tetragonal FeMnNi9Pd (P4mm) / PBEsol / mass density 9.388 g/cc / mean nearest-neighbor separation 2.463 Å / cell parameter a 3.531 Å / unit-cell edge length c 10.57 Å / avg. NN distance at the Pd site (12 neighbors) 2.533 Å
orthorhombic AgAu2CaIn3Y2 (Imm2) / r2SCAN / mass density 8.519 g/cc / mean nearest-neighbor separation 2.929 Å / cell parameter a 7.802 Å / b lattice parameter 13.56 Å / unit-cell edge length c 7.844 Å
monoclinic TaTi4V2W2 (C2/m) / r2SCAN / mass density 9.708 g/cc / mean nearest-neighbor separation 2.641 Å / cell parameter a 13.11 Å / b lattice parameter 4.469 Å / unit-cell edge length c 5.297 Å / conventional unit cell angle β 111.9 deg
orthorhombic CaCu2GeTe4 (Aem2) / PBEsol / mass density 5.598 g/cc / mean nearest-neighbor separation 2.615 Å / cell parameter a 8.213 Å / b lattice parameter 9.091 Å / unit-cell edge length c 11.92 Å
cubic Co7Mn (Fm-3m), biaxially strained by -0.5% in the (110) plane / PBEsol / mass density 9.304 g/cc / mean nearest-neighbor separation 2.446 Å / distance from manganese to the closest atom in its first coordination shell 2.446 Å / longest Mn bond length in the first coordination shell 2.465 Å / strain perpendicular to the (110) plane 0.250 %
monoclinic GeNi4Si3Zr4 (Pm) / r2SCAN / mass density 6.969 g/cc / mean nearest-neighbor separation 2.482 Å / cell parameter a 6.491 Å / b lattice parameter 3.819 Å / unit-cell edge length c 7.271 Å / conventional unit cell angle β 90.25 deg
hexagonal xenon (P63/mmc) / HSE06+D3 (remark: doubtful: the cell may not be fully relaxed) / mass density 3.029 g/cc / mean nearest-neighbor separation 4.668 Å / cell parameter a 4.668 Å / unit-cell edge length c 7.630 Å / minimum Xe–neighbor distance d_min 4.668 Å; vs measured: Xe (P63/mmc): a = 4.34 Å (film, 26 K); Xe (solid, Fm-3m): density = 3.78 g/cm³ (solid, cryogenic)
hexagonal GePdTi (P-6m2) / r2SCAN / mass density 8.171 g/cc / mean nearest-neighbor separation 2.604 Å / cell parameter a 4.283 Å / unit-cell edge length c 2.903 Å / minimum Pd–neighbor distance d_min 2.473 Å
monoclinic Au3CdMn (P21/m) / r2SCAN / mass density 14.33 g/cc / mean nearest-neighbor separation 2.815 Å / cell parameter a 4.953 Å / b lattice parameter 4.837 Å / unit-cell edge length c 7.743 Å / conventional unit cell angle β 108.6 deg
trigonal N3Sc2 (P-3m1) / PBEsol / mass density 3.865 g/cc / mean nearest-neighbor separation 2.146 Å / avg. NN distance at the Sc site (7 neighbors) 2.240 Å
monoclinic C5MoVZr3 (Cm) / r2SCAN / mass density 6.859 g/cc / mean nearest-neighbor separation 2.194 Å / cell parameter a 10.10 Å / b lattice parameter 4.555 Å / unit-cell edge length c 7.142 Å / conventional unit cell angle β 134.9 deg
Cr3Pt5 (P4/mmm) / r2SCAN / mass density 15.87 g/cc / mean nearest-neighbor separation 2.661 Å / cell parameter a 2.828 Å / unit-cell edge length c 14.80 Å / avg. NN distance at the Cr site (12 neighbors) 2.724 Å
rhombohedral ordered Cd0.75Hg0.25Te (R3m) / HSE06 / mass density 6.158 g/cc / mean nearest-neighbor separation 2.841 Å / cell parameter a 4.642 Å / unit-cell edge length c 45.45 Å / avg. NN distance at the Te site (4 neighbors) 2.842 Å
AgRh2CoAl4 (R-3m) / r2SCAN / mass density 7.408 g/cc / mean nearest-neighbor separation 2.495 Å / cell parameter a 4.219 Å / unit-cell edge length c 20.97 Å / avg. NN distance at the Ag site (8 neighbors) 2.662 Å
triclinic ordered MoSe1.5Te0.5 (P-1), P-1 ordered phase, 41% dissimilar pairs / r2SCAN+D3(BJ) / mass density 6.883 g/cc / mean nearest-neighbor separation 2.561 Å / cell parameter a 6.627 Å / b lattice parameter 6.936 Å / unit-cell edge length c 7.406 Å
BaCoC2O6 (R-3m) / r2SCAN / mass density 4.317 g/cc / mean nearest-neighbor separation 1.527 Å / cell parameter a 5.029 Å / unit-cell edge length c 16.66 Å / avg. NN distance at the Co site (6 neighbors) 2.066 Å
monoclinic BiKSSe (P2/m) / HSE06 / mass density 5.147 g/cc / mean nearest-neighbor separation 2.974 Å
monoclinic Co3Ni3Sn2 (Pm) / PBEsol / mass density 9.857 g/cc / mean nearest-neighbor separation 2.494 Å / cell parameter a 4.513 Å / b lattice parameter 4.197 Å / unit-cell edge length c 5.250 Å / conventional unit cell angle β 90.09 deg
rhombohedral FeNbO3 (R-3) / r2SCAN / mass density 5.912 g/cc / mean nearest-neighbor separation 2.017 Å / cell parameter a 5.193 Å / unit-cell edge length c 14.20 Å / avg. NN distance at the Fe site (6 neighbors) 2.105 Å
orthorhombic NiScW (Imma) / PBEsol / mass density 10.11 g/cc / cell parameter a 5.006 Å / b lattice parameter 5.143 Å / avg. NN distance at the Ni site (12 neighbors) 2.777 Å
hexagonal F6K2Li (P-62m) / r2SCAN / mass density 2.670 g/cc / mean nearest-neighbor separation 2.198 Å / cell parameter a 6.505 Å / unit-cell edge length c 3.380 Å / avg. NN distance at the K site (6 neighbors) 2.690 Å
monoclinic Al4CaCuPtSr (C2), C2 site ordering / r2SCAN / mass density 4.922 g/cc / mean nearest-neighbor separation 2.636 Å / cell parameter a 12.50 Å / b lattice parameter 11.06 Å / unit-cell edge length c 8.343 Å / conventional unit cell angle β 119.8 deg
monoclinic CdGeLi2Se3Te (Cm) / r2SCAN / mass density 4.489 g/cc / mean nearest-neighbor separation 2.473 Å / cell parameter a 8.461 Å / b lattice parameter 8.307 Å / unit-cell edge length c 7.229 Å / conventional unit cell angle β 124.9 deg
orthorhombic AlSnTi6 (Pmm2) / r2SCAN / mass density 5.199 g/cc / mean nearest-neighbor separation 2.789 Å / cell parameter a 4.706 Å / b lattice parameter 5.632 Å / unit-cell edge length c 5.217 Å / avg. NN distance at the Al site (12 neighbors) 2.890 Å